InAl2N3 (I-4m2), +1% biaxial strain in the (001) plane / DFT-PBEsol / average volume per atom: 12 Å^3/atom
Mg₅SSeTe₃ (R3m), +0.8% strain applied along the [0001] axis / DFT (LDA) / average volume per atom: 29 Å^3/atom
InAl₂As₂Sb (Imm2) / N12 / average volume per atom: 26 Å^3/atom
BiO2 (C2/c), -2.4% uniaxial strain along [100] / DFT-PBEsol / average volume per atom: 14 Å^3/atom [measured: unstrained BiO2 (C2/c): volume 13.98 Å³/atom (diffraction)]
M'-type gadolinium tantalate / PET-OMat-S (machine-learned potential) / average volume per atom: 13 Å^3/atom [measured: volume 12.61 Å³/atom (diffraction)]
calcium hafnium sulfide Ca₂HfS₄ (I4/mmm) / DFT-HSE06 / average volume per atom: 24 Å^3/atom
Zr4V3CrGe4 (C2/m), at 5 GPa / DFT-r2SCAN / average volume per atom: 16 Å^3/atom
IrPdCuGa (F-43m), at 5 GPa / DFT-HSE06 / average volume per atom: 13 Å^3/atom
titanium aluminide (TiAl) (P2₁/m) / SevenNet-0 (machine-learned potential) / average volume per atom: 16 Å^3/atom
RuGa₂ intermetallic (Fddd), +2.25% isotropic strain within the (001) plane / SCAN+rVV10 / average volume per atom: 14 Å^3/atom
V₃Mo₅ intermetallic (P4/mmm), -0.5% isotropic strain within the (001) plane / SG4 / average volume per atom: 14 Å^3/atom
L12 MnPt₃ (Pm3̄m), -0.8% isotropic strain within the (110) plane / DFT-r2SCAN / average volume per atom: 15 Å^3/atom [measured: unstrained MnPt3 (Pm-3m): volume 14.83 Å³/atom (diffraction)]
B3 beryllium telluride, -2.25% strain applied along the [110] axis / DFT-PBEsol / average volume per atom: 22 Å^3/atom
In₄GaAs₄Sb (I4̄m2), +0.75% isotropic strain within the (001) plane / DFT-PBEsol / average volume per atom: 28 Å^3/atom
CaClI (C2/m), pressurized to 0.5 GPa / PBEsol+D3 / average volume per atom: 32 Å^3/atom
CdPd2Cu (Fm-3m) / AM05 / average volume per atom: 15 Å^3/atom